{"compound": "orthorhombic BaSi2", "space_group": "Pnma", "lab value": "band gap 1.3 eV (orthorhombic, BaSi2 type, 300 K, indirect; one of two listed values)", "method": "HISS", "calculated energy gap [eV]": 1.45}
{"compound": "Ni3In2Sn", "space_group": "R32", "method": "DFT-LDA", "calculated energy gap [eV]": 0.00}
{"compound": "ZrMo₃B₄", "space_group": "Pmm2", "method": "GGA-PBEsol", "calculated energy gap [eV]": 0.00}
{"compound": "cubic magnesium silicide", "system": "under uniaxial strain of +2% in the [111] direction", "lab value": "unstrained Mg2Si (Fm-3m): band gap 0.79 eV", "method": "vdW-DF-C09", "calculated energy gap [eV]": 0.18}
{"compound": "MnCuZn₆", "space_group": "P4/mmm", "system": "biaxially strained by -2% in the (001) plane", "method": "PBEsol+DMFT", "calculated energy gap [eV]": 0.00}
{"compound": "indium monoxide (InO)", "space_group": "I4/mmm", "method": "HSE", "calculated energy gap [eV]": 1.63}
{"compound": "KAgTl₂O₂", "space_group": "Cm", "method": "DFT-LDA", "calculated energy gap [eV]": 0.47}
{"compound": "Sc₂MoN₄", "space_group": "Fddd", "method": "HISS", "calculated energy gap [eV]": 2.06}
{"compound": "Nb₄Rh", "space_group": "I4/m", "method": "GGA-PBEsol", "calculated energy gap [eV]": 0.00}
{"compound": "TaNiRhZn", "space_group": "I4̄m2", "method": "HSE", "calculated energy gap [eV]": 0.00}
{"compound": "YRe₂Ga₂C", "space_group": "P4/mmm", "system": "keeping the YMn₂Ga₂C lattice", "method": "r²SCAN+rVV10", "calculated energy gap [eV]": 0.00}
{"compound": "α-GeTe", "space_group": "R3m", "system": "+1% uniaxial strain along [11-20]", "lab value": "unstrained GeTe (distorted rock salt, R3m): band gap 0.6 eV", "method": "TPSSh", "calculated energy gap [eV]": 0.79}
{"compound": "Mg₃MoAs₄", "space_group": "Pmn2₁", "method": "vdW-DF2", "calculated energy gap [eV]": 0.44}
{"compound": "ordered Ba₀.₇₅Ca₀.₂₅", "space_group": "Pm3̄m", "method": "BEEF-vdW", "calculated energy gap [eV]": 0.00}
{"compound": "Sc₂HfCdC", "space_group": "P4/mmm", "system": "keeping the Sc₂HfInC lattice", "method": "HSE", "calculated energy gap [eV]": 0.00}
{"compound": "2-manganese tetraphosphide", "space_group": "P1̄", "lab value": "MnP4 (monoclinic 8-layer (8L), C2/c): band gap 0.28 eV (single crystal, thermal gap, twice the resistivity activation energy, resistivity vs temperature)", "method": "r²SCANh", "calculated energy gap [eV]": 1.40}